Calculated properties

* TlCuTiN2 (space group P-4m2, #115): DFT-PBE electronic density of states near the Fermi level (within about 0.2 eV) 0.204 states/eV per atom
* AlBN2 (space group P-6m2, #187): HSE06@PBE computed E_gap 3.85 eV
* In2AsSb (space group P3m1): DFT-PBEsol average volume per atom 31.7 Å^3/atom
* Hf3Si3N8 (space group R3): AM05 harmonic average of the effective mass of holes over crystal directions 1.474 m0
* ordered CdScIn0.5Ga0.5O4 (space group C2/m, #12), (010) biaxial strain, ε = -3%: TASK (remark: doubtful) harmonic average of the effective mass of holes over crystal directions 1.491 m0
* Ag3Cu2NiSn2 (space group Pmm2, #25), (001) biaxial strain, ε_∥ = -2.25%, ε_⊥ = 0: DFT (r2SCAN) electronic density of states near the Fermi level (within about 0.2 eV) 0.320 states/eV per atom, strain energy per atom 14.49 meV atom⁻¹, ⟨σ_∥⟩ (tension positive) -6.530 GPa
* SrAl2HfO6 (space group Imm2, #44), (100) biaxial strain, ε = +3%: DFT-PBE strain energy per atom 20.34 meV atom⁻¹, ⟨σ_∥⟩ (tension positive) 10.00 GPa
* Pb2FeNbO6 (space group P4/mmm, #123), (001) biaxial strain, ε = +1.6%: DFT (r2SCAN) ε_zz (z normal to the (001) plane) -1.336 %
* hexagonal La2O2S, (11-20) biaxial strain, ε_∥ = +2.4%, ε_⊥ = 0: DFT-PBEsol ε(0) 18.6
* SiC (space group Pmma, #51): DFT (LDA) average volume per atom 10.4 Å^3/atom [lab value: SiC (R3m): volume 10.35 Å³/atom (diffraction)]
* CoAgAlAs (space group Pm, #6), (001) biaxial strain, ε = -1.5%: DFT-PBE lattice constant a 6.529 Å, unit-cell parameter b 2.945 Å, c-axis length 6.735 Å, theoretical density 7.237 g/cm³, ⟨d_NN⟩ 2.445 Å, minimum distance from Ag to its nearest neighbors 2.637 Å
* HfO2 (space group C2/m, #12): DFT-PBE theoretical density 7.952 g/cm³, ⟨d_NN⟩ 1.998 Å, lattice constant a 13.17 Å, unit-cell parameter b 3.980 Å, c-axis length 7.017 Å, conventional unit cell angle β 107.1 degrees [lab value: HfO2 (tetragonal, P42/nmc): density 10.01 g/cm³ (high-temperature phase)]
* Bi2S3, atomically thin sheet, +2% in-plane biaxial strain: DFT-PBEsol electron affinity χ 4.65 eV
* SnGeSSe (space group Pmc21), +1.5% uniaxial strain along [001], other dimensions held: rev-vdW-DF2 ⟨d_NN⟩ 2.535 Å, minimum distance from Sn to its nearest neighbors 2.696 Å, distance from Sn to its farthest first-shell neighbor 2.855 Å
* HfMoN2 (space group P-3m1, #164): PET-OMat-S (machine-learned potential) (remark: without LO-TO splitting) ω_max(Γ) 510 cm-1
* CoCu3 (space group Pmmm, #47), (001) biaxial strain, ε = +2%: SevenNet-l3i5 (machine-learned potential) strain energy per atom 8.940 meV atom⁻¹, ⟨σ_∥⟩ (tension positive) 6.087 GPa
* Cr6PSb5 (space group R32, #155): DFT-PBEsol total magnetic moment per atom 1.17 μ_B/atom
* rutile MoO2 (space group P42/mnm), at 5 GPa: DFT-PBE average volume per atom 11.3 Å^3/atom [lab value: MoO2 (P42/mnm) at ambient pressure: volume 11.02 Å³/atom (diffraction)]
* B2 ScAg (space group Pm-3m): DFT-PBEsol electronic density of states near the Fermi level (within about 0.2 eV) 0.833 states/eV per atom, ⟨v_F⟩ 4.472 10⁵ m/s, isotropically averaged Drude plasma energy 5.016 eV, direction-averaged ρλ 10.26 10⁻¹⁶ Ω m²
* Fe4Co3Pt (space group Im-3m): PET-OMat-S (machine-learned potential) enthalpy of formation -0.03 eV per atom
* ordered Ba0.5Sr0.5RuO3 (space group P4/mmm, #123), uniaxial strain ε = -1% along [110]: DFT-PBE electronic density of states near the Fermi level (within about 0.2 eV) 0.462 states/eV per atom, spin polarization around the Fermi energy -2.42 %, highest spin moment of any atom 1.002 μB, strain energy per atom 0.918 meV atom⁻¹, applied uniaxial stress (σ > 0 for tension) -2.190 GPa
* YAlGa6N8 (space group C2/m, #12): SevenNet-0 (machine-learned potential) average volume per atom 10.3 Å^3/atom
* Co3NiSi8 (space group R-3m, #166), uniaxial strain ε = +0.5% along [11-20]: PET-OMAD-S (machine-learned potential) strain energy per atom 0.223 meV atom⁻¹, applied uniaxial stress (σ > 0 for tension) 1.139 GPa
* SnMoS4 (space group P-6m2, #187): DFT (r2SCAN) (remark: doubtful: it includes the strain energy of another functional's geometry) enthalpy of formation -0.50 eV per atom
* In6Se7 (space group P21/m, #11), 3 GPa: DFT-PBEsol lattice constant a 9.219 Å, unit-cell parameter b 3.993 Å, c-axis length 17.01 Å, theoretical density 6.705 g/cm³, ⟨d_NN⟩ 2.694 Å, minimum distance from Se to its nearest neighbors 2.636 Å [lab value: In6Se7 (P21/m): a = 9.433, b = 4.068 Å (300 K, powder X-ray diffraction, on the paper's own axes)]
* MoBiBr (space group P-6m2, #187): TPSS electronic density of states near the Fermi level (within about 0.2 eV) 1.016 states/eV per atom
* SbBr3 (space group C2/m, #12), uniaxial strain ε = -0.8% along [100]: PBE+D3(BJ) lowest zone-center optical phonon frequency (negative if imaginary) 13.72 cm-1
* Al4As3 (space group R-3m, #166): DFT-PBEsol electronic density of states near the Fermi level (within about 0.2 eV) 0.293 states/eV per atom
* high quartz (SiO2), (0001) biaxial strain, ε_∥ = +1%, ε_⊥ = 0: mBJ (remark: doubtful: the pseudopotential, basis or grid may have caused an error) computed E_gap 8.25 eV [lab value: unstrained SiO2 (P3221): optical gap 9.65 eV (low-loss EELS onset)]
* LiBeP (space group P4/nmm, #129), (001) biaxial strain, ε = +0.5%: DFT-PBE strain energy per atom 0.309 meV atom⁻¹, ⟨σ_∥⟩ (tension positive) 0.842 GPa
* beta-Sn3N4: SevenNet-0 (machine-learned potential) Hill shear modulus 28.41 GPa, Young's modulus (Voigt–Reuss–Hill average) 78.03 GPa, C11 142.7 GPa, C12 91.24 GPa, C13 63.31 GPa, C33 206.1 GPa [lab value: Sn3N4 (γ, spinel, Fd-3m): shear modulus 64 GPa (nanoindentation)]
* AgGaSeTe (space group P4mm, #99): optB86b-vdW (remark: doubtful: it includes the strain energy of another functional's geometry) enthalpy of formation 0.06 eV per atom